DFT results

formula	space group	system	functional	remark	result	expt.
trigonal CdZn<sub>2</sub>Se<sub>3</sub>	P3m1	-	PET-OMAD-S (machine-learned potential)	-	lowest zone-center optical phonon frequency (negative if imaginary) 36.74 cm^-1	-
γ-dinickel orthosilicate	-	under biaxial strain of +3% in the (111) plane	DFT-r2SCAN	-	highest spin magnetic moment among all atomic sites 1.688 Bohr magnetons; strain-induced change in total energy 19.26 meV atom⁻¹; average in-plane stress (σ<sub>xx</sub> + σ<sub>yy</sub>)/2 (tensile > 0) 10.77 GPa	unstrained Ni2SiO4 (Pnma): ordered moment 2.08 μB (for Ni, 2 K, neutron powder diffraction)
orthorhombic NaAgS	Cmme	-	PBEsol+D3(BJ)	doubtful: it relaxed to a cell whose proportions differ from the given one's by over 8%	hole effective mass (harmonic mean over directions) 0.669 mₑ	-
CsAg2Br3	Immm	on the lattice of CsAg2Cl3	DFT-HSE06	-	lowest zone-center optical phonon frequency (negative if imaginary) 19.19 cm^-1	-
rhombohedral K<sub>3</sub>Ag<sub>3</sub>Bi<sub>2</sub>	R-3m	-	r2SCAN+D3(BJ)	without LO-TO splitting	maximum zone-center phonon frequency (no LO-TO splitting) 179 cm^-1	-
tetragonal AgAlSiSe<sub>4</sub>	I-4	uniaxial ε_[001] = +2%, ε<sub>⊥</sub> = 0	DFT-r2SCAN	-	static ε<sub>r</sub> 8.5	-
cubic NbRuNiAl	F-43m	-	rMS-RPBEl	-	density of states N(E) averaged over approximately E<sub>F</sub> ± 0.2 eV 0.946 states/eV per atom; ⟨v<sub>F</sub>⟩ 2.937 10⁵ m/s	-
Sn3TeSe5	R3	+1.5% biaxial strain in the (0001) plane, other dimensions held	rVV10	without LO-TO splitting	maximum zone-center phonon frequency (no LO-TO splitting) 202 cm^-1	-
Ti4SiSn	C2/m	-	DFT-HSE06	-	average volume per atom 16.6 Å^3/atom	-
tetragonal ordered Hf<sub>0.5</sub>Ti<sub>0.5</sub>Li	P4mm	cell parameters taken from HfTiAg<sub>2</sub>	DFT-r2SCAN	-	mean nearest-neighbour (NN) spacing 2.798 Å; mean radius of the first coordination shell around the lithium site 2.957 Å	-
cubic Nb<sub>3</sub>Te	Pm-3n	-	DFT-r2SCAN	-	λ 0.643; electronic mean free path at T = 300 K 4.014 nm	-
common salt	-	-	PET-MAD-S 1.6 (machine-learned potential)	-	directionally averaged lattice thermal conductivity κ<sub>L</sub> at 300 K 5.287 W/m-K; isotopically pure lattice thermal conductivity κ<sub>pure</sub> at 300 K, averaged over x, y and z 5.402 W/m-K	thermal conductivity 6.4 W/(m K) (300 K)
ZnGa2S4	I-42m	-	HISS+SOC	-	highest Γ-point phonon frequency of the simulation cell 383.1 cm^-1	-
monoclinic ordered Si<sub>0.5</sub>Sn<sub>0.5</sub>	Cm	external pressure of 6 GPa	DFT (LDA)	without LO-TO splitting	maximum zone-center phonon frequency (no LO-TO splitting) 506 cm^-1	-
rhombohedral Li<sub>5</sub>H<sub>4</sub>F	R-3m	-	PBEsol+D3(BJ)	doubtful: it includes the strain energy of another functional's geometry	ΔH<sub>f</sub> -1.01 eV/atom	-
monoclinic CuAl<sub>2</sub>Se<sub>3</sub>I	Cm	-	DFT-r2SCAN	without LO-TO splitting	maximum zone-center phonon frequency (no LO-TO splitting) 386 cm^-1	-